{"compound": "ZrTa₂Ti₃Sn₃", "space_group": "Amm2", "system": "using the Hf₂ZrTi₃Sn₃ cell parameters", "method": "PET-MAD-S 1.6 (machine-learned potential)", "bulk modulus K [GPa]": 105}
{"compound": "TaAg", "space_group": "Pm3̄m", "system": "using the TaRu cell parameters", "method": "r²SCAN", "average DOS within approximately ±0.2 eV of the Fermi level [states/eV per atom]": 0.476, "average band velocity magnitude at EF [10⁵ m/s]": 3.623}
{"compound": "Co₄AgCu", "space_group": "Amm2", "method": "HSE", "atomic volume [Å3/atom]": 13.3}
{"compound": "In₂AlSe₄", "space_group": "I4̄", "system": "under biaxial strain of +0.75% in the (001) plane", "method": "GGA-PBEsol", "average DOS within approximately ±0.2 eV of the Fermi level [states/eV per atom]": 0.329, "strain energy [meV atom⁻¹]": 0.168, "average in-plane normal stress (+ tensile, − compressive) [GPa]": 0.116}
{"compound": "Mg₂Y₃Sn", "space_group": "P3̄m1", "system": "using the Mg₂Y₃Al cell parameters", "method": "HSE", "calculated band gap [eV]": 0.00}
{"compound": "potassium trichlorocuprate(I) (K₂CuCl₃)", "space_group": "I4/mmm", "method": "SCAN", "E_form [eV atom⁻¹]": -1.54}
{"compound": "stannite Cu₂CdGeTe₄", "system": "[110]–[001] shear strain: +3%", "method": "HSE", "calculated smallest valence-to-conduction band gap at the same k-point [eV]": 0.678, "strain energy [meV atom⁻¹]": 1.870, "stress in shear [GPa]": 0.960}
{"compound": "SnGeSi4", "space_group": "Cm", "method": "r²SCAN", "atomic volume [Å3/atom]": 22.6}
{"compound": "Ca₃Zn₂CdS₃Se₃", "space_group": "Cm", "method": "r²SCAN", "atomic volume [Å3/atom]": 26.3}
{"compound": "Pb₃ZnS₄", "space_group": "P4̄3m", "method": "HSE", "calculated band gap [eV]": 0.77}
{"compound": "ZrTi₂Nb₆", "space_group": "C2/m", "method": "GGA-PBEsol", "average DOS within approximately ±0.2 eV of the Fermi level [states/eV per atom]": 1.634, "Hill-averaged shear modulus GH [GPa]": 25.42, "polycrystalline Young's modulus (Hill) [GPa]": 72.18, "νH": 0.420, "speed of sound (longitudinal, polycrystalline) [km s⁻¹]": 4.872, "polycrystalline shear wave velocity [km s⁻¹]": 1.811}
{"compound": "HfFeCu₄", "space_group": "F4̄3m", "method": "r²SCAN", "average DOS within approximately ±0.2 eV of the Fermi level [states/eV per atom]": 1.321, "degree of spin polarisation around EF [%]": -62.21, "highest spin magnetic moment among all atomic sites [Bohr magnetons]": 2.798}
{"compound": "KRb₃Li₄Te₄", "space_group": "P1̄", "method": "PET-OMat-S+D3(BJ) (machine-learned potential)", "atomic volume [Å3/atom]": 30.2}
{"compound": "SrGe₃Te₄", "space_group": "Pm", "method": "HSE", "atomic volume [Å3/atom]": 30.1}
{"compound": "CaLa₅S₈", "space_group": "I4̄", "method": "GGA-PBEsol", "remark": "without LO-TO splitting", "maximum zone-center phonon frequency (no LO-TO splitting) [cm-1]": 275}
{"compound": "Li₃SO₄F", "space_group": "P4̄3m", "method": "SevenNet-l3i5 (machine-learned potential)", "remark": "without LO-TO splitting", "maximum zone-center phonon frequency (no LO-TO splitting) [cm-1]": 1065}
{"compound": "yttrium fluoroselenide (YSeF)", "space_group": "C2/m", "method": "rev-vdW-DF2", "Hill-averaged shear modulus GH [GPa]": 21.18, "polycrystalline Young's modulus (Hill) [GPa]": 57.18, "νH": 0.350, "hole effective mass mh* harmonically averaged over directions [m₀]": 0.828}
{"compound": "Cd₂ZnSSe₂", "space_group": "Cmc2₁", "system": "+2.4% [100] uniaxial strain", "method": "GGA-PBEsol", "atomic volume [Å3/atom]": 25.1}
{"compound": "VIn₄", "space_group": "Im3̄m", "method": "r²SCAN", "net magnetization [Bohr magnetons per atom]": 0.20}
{"compound": "orthorhombic silicon diselenide", "system": "under biaxial strain of -1.5% in the (001) plane", "method": "DFT-LDA", "remark": "doubtful: it relaxed to a cell whose proportions differ from the given one's by over 8%", "atomic volume [Å3/atom]": 25.0, "lab value": "unstrained SiSe2 (Ibam): volume 28.25 Å³/atom (diffraction)"}
{"compound": "RuPtCu₂Al₂", "space_group": "Fmm2", "method": "HSE", "calculated band gap [eV]": 0.00}
{"compound": "Gd2CN2O2", "space_group": "P-3m1", "method": "PBEsol+SOC", "calculated band gap [eV]": 2.70}
{"compound": "Zr₄Li", "space_group": "C2/m", "method": "r²SCAN", "atomic volume [Å3/atom]": 21.6}
{"compound": "KU₂Te₆", "space_group": "Immm", "method": "GGA-PBEsol", "atomic volume [Å3/atom]": 32.3}